formula  symmetry  system  observed  functional  remark  calculated band gap [eV]
Co$_5$Fe  -  (010) film, ~10 Å thick, outermost Co replaced by Ni  -  vdW-DF2  -  0.00
Cd$_2$GeP$_4$Sn  I$\bar{4}$, no. 82  (100) surface, film 8.7 angstroms in thickness  -  HSE06 hybrid DFT  -  1.33
AgPt$_2$Sc$_4$Zn  R$\bar{3}$m, no. 166  -  -  optPBE-vdW  -  0.00
ScAgSnS3  Cmcm  -  -  HSE06 hybrid DFT  -  1.28
Pt$_5$Ta  C2/m, no. 12  (110) surface, film 14.1 angstroms in thickness  -  HSE06 hybrid DFT  -  0.00
V3Cr4  R3m  (11-20) surface, 10.1 Å film  -  HISS  -  0.00
Ag$_2$BaInSe$_4$  I$\bar{4}$2m, no. 121  (100) surface, film 7.2 angstroms in thickness  -  GGA-PBEsol  -  0.00
LaNiO$_4$Sr  I4mm, no. 107  (100) surface, film 5.7 angstroms in thickness  -  HSE12  -  0.00
At$_4$Ba$_4$Pb  -  (001) film, thickness: approx. 11 Å, indexing: ordered cell, substitution: I for outermost At  -  HSE06 hybrid DFT  -  0.80
BaO$_2$Zn  Pna2$_1$, no. 33  (010) surface, film 11.0 angstroms in thickness  -  HSE06 hybrid DFT  -  3.44
AuCo$_2$Zr$_2$  P4/mbm, no. 127  (100) surface, film 3.4 angstroms in thickness  -  HSE03  -  0.00
Cr8Ru5  -  (10-11) film, about 8 Å thick, with Ta for the outermost Cr  -  r2SCAN meta-GGA  -  0.00
Al$_3$FeMn$_2$  P4/mmm, no. 123  (110) surface, film 4.0 angstroms in thickness  -  r2SCAN meta-GGA  -  0.00
H$_6$PtRb$_2$  Fm$\bar{3}$m, no. 225  (110) surface, film 6.0 angstroms in thickness  -  sX-LDA  -  4.55
BiLuO$_4$  P2/c, no. 13  (010) surface, film 10.8 angstroms in thickness  -  HISS  doubtful: the cells may differ in a second way, such as a distortion that only some of them made, so their differences needn't come from the stated change  3.18
C$_2$GaInSc$_4$Y$_2$  I4/mmm, no. 139  -  -  r2SCAN+D3(BJ)  -  0.00
ScPdGa  P-62m  (10-10) surface, 18.9 Å film  -  r2SCAN meta-GGA  -  0.00
Cu5GaAl2  I4/mmm  (100) surface, 10.5 Å film  -  GGA-PBEsol  -  0.00
BaCuSe$_2$  P4/nmm, no. 129  (001) surface, film 9.4 angstroms in thickness  -  r2SCAN meta-GGA  -  0.00
CaO$_2$Sr  P4/mmm, no. 123  (110) surface, film 22.3 angstroms in thickness  -  r2SCAN meta-GGA  doubtful: two programs disagree under PBEsol  3.03
AlCuPd$_2$  Pmmm, no. 47  -  -  GGA-PBEsol  doubtful: it relaxed to a cell whose proportions differ from the given one's by over 8%  0.00
C$_4$HfMoTa$_2$  C2/m, no. 12  (010) surface, film 6.3 angstroms in thickness  -  HSE06 hybrid DFT  -  0.00
CdO  I4/mcm, no. 140  (101) surface, film 8.0 angstroms in thickness  bulk CdO (phase not stated): band gap = 0.84 eV (indirect)  N12-SX  -  1.83
Ag$_2$Pd$_6$Pt  C2/m, no. 12  (100) surface, film 4.1 angstroms in thickness  -  GGA-PBEsol  -  0.00
AuAl  P4/nmm  -  AuAl (phase not stated): band gap = 0 eV (metallic, no gap)  WC  -  0.00
C$_3$V$_4$  R$\bar{3}$m, no. 166  (10$\bar{1}$1) surface, film 7.5 angstroms in thickness  -  HSE06 hybrid DFT  -  0.00
EuGe$_3$Ni  I4mm, no. 107  (100) surface, film 8.6 angstroms in thickness  bulk EuGe3Ni (I4mm): band gap = 0 eV (metallic, no gap)  HSE06 hybrid DFT  -  0.00
Al$_2$N$_4$ScY  R3m, no. 160  (11$\bar{2}$0) surface, film 6.2 angstroms in thickness  -  HSE06 hybrid DFT  -  2.51
C$_2$TaZr  P4/nmm, no. 129  (101) surface, film 9.1 angstroms in thickness  -  r2SCAN+SOC  -  0.00
GeSe  C2/m, no. 12  -  GeSe (Pnma): band gap = 1.2 eV (optical)  HISS+SOC  -  0.31
Au$_3$InMg$_2$Y$_3$  Amm2, no. 38  (010) surface, film 13.0 angstroms in thickness  -  HSE06 hybrid DFT  -  0.00
Ge$_2$SSe$_2$Te  P2$_1$, no. 4  -  -  PBEsol+D3(BJ)  -  0.75